First-principles data

r2SCAN predicts that Ba2ZnGe2OS6 [P-421m] (remark: without LO-TO splitting) has an ω_max(Γ) of 683 cm^-1. r2SCAN predicts that Y₄N₂S₃ [C2/m] (remark: without LO-TO splitting) has an ω_max(Γ) of 662 cm^-1. r2SCAN+U+rVV10 predicts that Mn₂PdO₆ [P3̄1m] (remark: without LO-TO splitting) has an ω_max(Γ) of 602 cm^-1. r2SCAN predicts that ordered Mg₀.₅Zn₀.₅Se [P3m1] (remark: has imaginary modes; without LO-TO splitting) has an ω_max(Γ) of 266 cm^-1. r2SCAN+rVV10 predicts that zinc tetrafluoroborate [C2/c] (remark: without LO-TO splitting) has an ω_max(Γ) of 1262 cm^-1. r2SCAN+rVV10 predicts that beta-GaSe [P63/mmc] (remark: without LO-TO splitting) has an ω_max(Γ) of 310 cm^-1. Experiment gives it a highest zone-centre phonon of 306.4 cm⁻¹ (hexagonal layered (beta), single crystal, Raman scattering). r2SCAN+rVV10 predicts that Cs₃SbSe₃ [P2₁3] (remark: without LO-TO splitting) has an ω_max(Γ) of 220 cm^-1. r2SCAN gives SrBiCuS₃ [Pnma] (remark: without LO-TO splitting) an ω_max(Γ) of 298 cm^-1. r2SCAN+rVV10 predicts that BaSn₂S₄ [Pnma] (remark: has imaginary modes; without LO-TO splitting) has an ω_max(Γ) of 364 cm^-1. r2SCAN+rVV10 predicts that AgAlSiSe₄ [I4̄] (remark: without LO-TO splitting) has an ω_max(Γ) of 421 cm^-1. r2SCAN gives Cu3Au-type Ni₃Sn (remark: without LO-TO splitting) an ω_max(Γ) of 261 cm^-1. r2SCAN+rVV10 predicts that Tl2CO3 [C2/m] (remark: without LO-TO splitting) has an ω_max(Γ) of 1415 cm^-1. r2SCAN+rVV10 predicts that CaYAuTe₃ [P2₁/m] (remark: without LO-TO splitting) has an ω_max(Γ) of 189 cm^-1. r2SCAN+U gives Sr₃MnSnO₇ [I4mm] (remark: has imaginary modes; without LO-TO splitting) an ω_max(Γ) of 830 cm^-1. r2SCAN gives Mg₂MnTiN₄ [P2/m] (remark: has imaginary modes; without LO-TO splitting) an ω_max(Γ) of 713 cm^-1. r2SCAN gives HfRh [Pm-3m] (remark: without LO-TO splitting) an ω_max(Γ) of 143 cm^-1.